According to HSE06 hybrid DFT, orthorhombic yttrium protactinium hafnium oxide (Y3Pa3Hf2O16) (C222, No. 21) has a calculated VBM–CBM gap of 4.79 eV. According to r2SCAN meta-GGA, tetragonal intermetallic V4RuAu2 (I4/mmm, No. 139) has a calculated VBM–CBM gap of 0.00 eV. At the r2SCAN meta-GGA level, monoclinic nickel thallium germanide (Ni16TlGe15) (Pm, No. 6) shows a calculated VBM–CBM gap of 0.00 eV. At the G0W0 with spin-orbit coupling level, trigonal Li4MgCdAs2Te (P3m1, No. 156) shows a calculated VBM–CBM gap of 1.97 eV. According to r2SCAN meta-GGA, rhombohedral Ga3O3N (R-3m, No. 166) has a calculated VBM–CBM gap of 2.40 eV. According to DD-RSH-CAM with spin-orbit coupling, tetragonal ordered Hg0.5Zn0.5Te (I-42d, No. 122) has a calculated VBM–CBM gap of 1.04 eV. According to HSE06 hybrid DFT, triclinic Ba7Sr16CaFe16N32 (P1, No. 1) has a calculated VBM–CBM gap of 1.83 eV. According to HSE06 hybrid DFT, monoclinic strontium calcium lead sulfide (Sr3Ca3Pb8S14) (Pm, No. 6) has a calculated VBM–CBM gap of 2.42 eV. At the HSE06 hybrid DFT level, rhombohedral NaSiO(OH)3 (R-3, No. 148) shows a calculated VBM–CBM gap of 7.11 eV. At the G0W0 with spin-orbit coupling level, orthorhombic magnesium tantalum oxide (MgTa2O4) (Pnnm, No. 58) shows a calculated VBM–CBM gap of 2.43 eV. At the r²SCAN+U+rVV10 level, rhombohedral Ni6NbMo2SbO17 (R3, No. 146) shows a calculated VBM–CBM gap of 2.22 eV. According to HSE06 hybrid DFT, trigonal mercury hafnium sulfide (HgHf2S4) (P-3m1, No. 164) has a calculated VBM–CBM gap of 0.43 eV. At the HSE06 hybrid DFT level, monoclinic titanium tin molybdenum oxide (TiSnMoO7) (P21/m, No. 11) shows a calculated VBM–CBM gap of 3.21 eV. At the HSE06 hybrid DFT level, La3Bi5O12 (I-43m) shows a calculated VBM–CBM gap of 3.91 eV. According to HSE06 hybrid DFT, orthorhombic rubidium tantalum niobium oxide (RbTaNb2O8) (Cmcm, No. 63) has a calculated VBM–CBM gap of 4.21 eV. According to HSE06 hybrid DFT, monoclinic LiAgMgZn3Al2O8 (P2, No. 3) has a calculated VBM–CBM gap of 2.65 eV. According to r2SCAN meta-GGA, tetragonal palladium aluminum hydride (Pd3AlH) (P4/mbm, No. 127) has a calculated VBM–CBM gap of 0.00 eV. At the HSE06 hybrid DFT level, monoclinic calcium protactinium nitride (Ca2PaN3) (C2/c, No. 15) shows a calculated VBM–CBM gap of 2.89 eV. At the HSE06 hybrid DFT level, trigonal MgAl2SbAsSe4 (P3m1, No. 156) shows a calculated VBM–CBM gap of 2.00 eV. At the r2SCAN meta-GGA level, monoclinic Cs3BS3 (P21/c, No. 14) shows a calculated VBM–CBM gap of 3.07 eV. In the lab, FeAsSe (P21/c) shows a band gap of 0.6 eV (Arrhenius slope of resistivity). According to HSE06 hybrid DFT, arsenopyrite-type FeAsSe has a calculated VBM–CBM gap of 1.14 eV. According to r²SCAN+rVV10, monoclinic RbNa2Li9Si12O30 (C2/m, No. 12) has a calculated VBM–CBM gap of 4.74 eV. According to HSE06 hybrid DFT, orthorhombic potassium sodium cadmium telluride (KNaCdTe2) (Cmc21, No. 36) has a calculated VBM–CBM gap of 2.11 eV. According to r2SCAN meta-GGA, orthorhombic La5B4N9 (Pbcm, No. 57) has a calculated VBM–CBM gap of 1.56 eV.